## normal spinel MgAl2O4
DFT (PBEsol) results
cell volume per atom: 9.5 Å³ per atom
experimental value: volume 9.87 Å³/atom (diffraction)

## Al1 Ni1 [R-3m, rhombohedral]
EAM (force field) results
remark: doubtful: it relaxed to a cell whose proportions differ from the given one's by over 8%
cell volume per atom: 13.8 Å³ per atom
experimental value: Al1 Ni1 (Pm-3m): volume 11.96 Å³/atom (diffraction)